First-principles data

[LDA] SiSn (Pmma): lattice constant a = 4.145 Å, lattice constant b = 4.222 Å, lattice constant c = 5.981 Å, density = 4.658 g/cm³, mean distance to the nearest neighbour = 2.496 Å, shortest distance from Sn to another atom = 2.574 Å
[PBE] 10H-ZnS (P63mc), started as P63mc (form 1): lattice constant a = 3.846 Å, lattice constant c = 31.42 Å, density = 4.019 g/cm³, mean distance to the nearest neighbour = 2.356 Å, shortest distance from Zn to another atom = 2.355 Å [expt.: a = 3.824, c = 31.2 Å (10-layer polytype, diffraction); ZnS (wurtzite, P63mc): density 4 g/cm³ (293 to 298 K)]
[PET-OMAD-S (machine-learned potential)] Al3Ga2In2As7 (I-4m2): shear modulus (Hill average) = 31.20 GPa, Young's modulus (Hill average) = 80.18 GPa, elastic constant C11 = 111.2 GPa, elastic constant C12 = 26.96 GPa, elastic constant C13 = 48.33 GPa, elastic constant C33 = 89.44 GPa
[r²SCAN+D3(BJ)] anatase-type tin(IV) oxide: calculated band gap = 1.83 eV [expt.: SnO2 (phase not stated): band gap 3.5 eV (before swift heavy ion irradiation)]
[PBEsol] As2Se3 (diarsenic triselenide), 2D sheet: ionization potential = 5.20 eV
[PBEsol] Al2CuAgS4 (I-4): elastic constant C13 = 71.41 GPa, elastic constant C33 = 107.2 GPa, elastic constant C44 = 36.49 GPa, Poisson's ratio (Hill average) = 0.348, longitudinal speed of sound in a polycrystal = 5.623 km/s, transverse speed of sound in a polycrystal = 2.715 km/s
[PBEsol] SnPtMgLi (F-43m): lowest optical phonon at the zone centre (negative if imaginary) = 120.4 cm⁻¹
[PBE] SnMgSi2O7 (C2): mean distance from the Mg site to its 4 nearest neighbours = 2.081 Å
[PBE] Al2PSb (R3m), +1% biaxial strain in the (0001) plane, other dimensions held: mean distance to the nearest neighbour = 2.481 Å, shortest distance from Al to its first shell of neighbours = 2.397 Å, longest distance from Al to its first shell of neighbours = 2.688 Å
[PBEsol] Zr5HfO6 (P-6): density = 8.081 g/cm³, mean distance to the nearest neighbour = 2.174 Å, lattice constant a = 5.239 Å, lattice constant c = 6.317 Å, mean distance from the Zr site to its first shell of neighbours = 2.220 Å
[MACE-MPA-0 (machine-learned potential)] ZnNi4 (R-3m), -2.4% uniaxial strain along [0001]: volume = 11.2 Å³ per atom
[PBEsol] ZnCd2MgO4 (P3m1), +1.2% biaxial strain in the (10-10) plane: lattice constant c = 11.34 Å, density = 5.582 g/cm³, mean distance to the nearest neighbour = 2.046 Å, shortest distance from Mg to its first shell of neighbours = 1.975 Å, longest distance from Mg to its first shell of neighbours = 2.039 Å, strain normal to the (10-10) plane = -1.523 %
[GFN1-xTB (tight binding)] In5P2As2Sb (I-4m2): volume = 28.6 Å³ per atom
[MS2] CsCl-type MgAu: volume = 17.3 Å³ per atom [expt.: volume 17.31 Å³/atom (diffraction)]
[HSE06@PBE] AgLiF2 (Pmn21): calculated band gap = 2.93 eV
[MACE-MPA-0+D3(BJ) (machine-learned potential)] BiSbTe3, 2D sheet, +1% biaxial strain in its plane: lowest optical phonon at the zone centre (negative if imaginary) = 43.72 cm⁻¹